Calculated properties

Calculations on a two-dimensional (2D) nanosheet of Sb2STe2 (R3m, rhombohedral) (2-layer slab) with PBE+D3(BJ) (remark: doubtful) yield an ionization energy of 4.25 eV.

Calculations on the (100) surface of TiVO4 (Cmmm) (9.8 Å film) with PET-OMat-S (machine-learned potential) yield a surface energy of 0.71 J/m2.

With DFT (PBE), we obtain for SiC3 (C2, monoclinic) a volume of 7.7 Å³/atom.

With HSE03, we obtain for a two-dimensional (2D) nanosheet of MoPBr (P63mc, hexagonal) (1-layer) (remark: doubtful: the step to a band edge, which was taken from another method's bands, may not hold here) a calculated smallest direct gap of 0.707 eV.

Calculations on a neutral vacant Mo site (VMo) in 3R-MoTe2 (36-atom supercell, Mo-rich conditions) with PET-OMat-S (machine-learned potential) (remark: doubtful: it includes the strain energy of another functional's geometry) yield a formation energy of 3.49 eV.

Calculations on Hf2SnSiO8 (I-4m2, tetragonal) with LAK yield a mean electron effective mass of 0.56 m_e.

When bulk Ga2O3 (β, C2/m) is measured, the smallest direct gap is 4.9 eV (ARPES). Calculations on a (100)-oriented surface of beta-Ga2O3 (C2/m, monoclinic) (11.9 Å slab) with WC yield a calculated smallest direct gap of 2.123 eV.

Calculations on InGaSc2N4 (P3m1, trigonal) with DFT (r2SCAN) yield a calculated widest gap near the Fermi level of 1.749 eV and a calculated gap between filled and empty levels of 1.749 eV.

With r2SCAN+D3(BJ), we obtain for a (001)-cut slab of Na2CuInP2 (approximately 7 Å thick, with K on the outermost Na sites) a work function of 1.72 eV.

Calculations on a (010) film of CaF2 (about 7 Å thick, with H for the outermost F) with PBEsol+D3(BJ) yield a calculated smallest direct gap of 4.656 eV.

With DFT (PBEsol), we obtain for MgGePAs (R3m, rhombohedral) a density of states within about 0.2 eV of the Fermi level of 0.354 states/eV per atom and a mean Fermi velocity of 3.324 10⁵ m/s.

Calculations on ordered GaTe0.5Se0.5 (Cm, monoclinic) with PBE+D3(BJ) yield a density of states within about 0.2 eV of the Fermi level of 0.015 states/eV per atom.

With DFT-LDA, we obtain for a neutral vacancy (VSe) in trigonal Se (supercell size: 27 atoms, reference: pure elements) (remark: doubtful: it includes the strain energy of another functional's geometry) a formation energy of 1.45 eV.

Calculations on MnHg2S3 (I-4m2, tetragonal) with hybrid DFT (HSE06) yield a calculated widest gap near the Fermi level of 1.413 eV, a calculated gap between filled and empty levels of 1.413 eV and a largest spin moment on one atom of 4.166 μB.

With DFT (PBEsol), we obtain for a (010)-oriented surface of Fe3CoPdNi (Amm2, orthorhombic) (5.3 Å slab) a net magnetic moment of 1.87 μB/atom.

Calculations on In2Ga2AlP5 (Imm2, orthorhombic) with DFT (PBEsol) yield a volume of 22.1 Å³/atom.

Calculations on a (11-20)-oriented surface of WSiC2 (P63mc, hexagonal) (6.2 Å slab) with DFT (PBE) yield a mean distance to the nearest neighbour of 1.893 Å, a distance between the film's outermost nuclei of 4.800 Å and a shortest distance between two atoms of 1.806 Å.

With PBE+rVV10L+U, we obtain for a C atom occupying a N lattice site (CN) (next to 3 Hf and 3 Ti) in HfZrTiN3 (P3m1, trigonal) (sublattice concentration 1/12) a density of states within about 0.4 eV of the Fermi level of 0.322 states/eV per atom.

Calculations on Te substituting for I in SbSeI (Pnma) (12.5% Te) with PBE+D3(BJ) yield a lattice constant a of 8.612 Å, a lattice constant b of 4.108 Å, a lattice constant c of 10.33 Å, a mean distance from the doped site to its 2 nearest neighbours of 3.020 Å and a change in volume per atom of -0.843 %.

Calculations on a (010)-oriented surface of Mg2ZnO3 (Immm, orthorhombic) (4.3 Å slab) with r2SCAN+rVV10 yield an electron affinity of 2.27 eV.

Calculations on Ge2CO2 (I-4m2, tetragonal) with PBE+D3(BJ) yield a volume of 12.2 Å³/atom.

Calculations on a (100)-oriented surface of Tl2CdSnTe4 (I-42m, tetragonal) (8.7 Å slab) with PBE0@PBE yield an ionization energy of 6.17 eV.

With DFT (PBE), we obtain for ordered Ba0.5Sr0.5Te (P4/mmm, tetragonal) a static dielectric constant of 13.4.

With DFT (PBE), we obtain for neutral antisite Ni on the Cu sublattice (NiCu) in NiCu2 (I4/mmm, tetragonal) (27-atom supercell, Cu-rich conditions) a formation energy of -0.01 eV.

With DFT (PBE), we obtain for ordered Sn0.0625Ge0.9375 (P3m1, trigonal) a calculated gap between filled and empty levels of 0.000 eV.

With PET-OMat-S (machine-learned potential), we obtain for Zn substituting for Li (site 2 of 2) in monoclinic Li2ZrO3 (C2/c) (1 in 12) a substitution energy of 3.37 eV.

With LAK, we obtain for Sb substituting for Cd in a sheet of CdCl2 (25% Sb) an electron affinity of 3.92 eV.

Experiment gives HfSiO4 (I41/amd) a volume of 10.73 Å³/atom (diffraction). Calculations on HfSiO4 (Cmmm) with DFT-LDA yield a volume of 9.9 Å³/atom.

Calculations on the (11-20) surface of Ag5In3 (P-3m1) (6.2 Å film) with DFT (PBE) (remark: doubtful) yield a density of states within about 0.2 eV of the Fermi level of 0.360 states/eV per atom.

Calculations on an Au atom occupying a Pt lattice site (AuPt) in half-Heusler TiPtGe (F-43m, cubic) (sublattice concentration 1/8) with DFT-LDA (remark: doubtful: it includes the strain energy of another functional's geometry) yield a substitution energy of 2.27 eV.

With PBE+D3(BJ), we obtain for a two-dimensional (2D) nanosheet of Bi2OS2 (P4/nmm, tetragonal) (1-layer) an electron affinity of 4.06 eV.

With PET-MAD-S 1.6 (machine-learned potential), we obtain for a neutral vacant W site (VW) in WZrS4 (P-6m2, hexagonal) (supercell size: 24 atoms, reference: pure elements) (remark: doubtful: it includes the strain energy of another functional's geometry) a formation energy of 5.15 eV.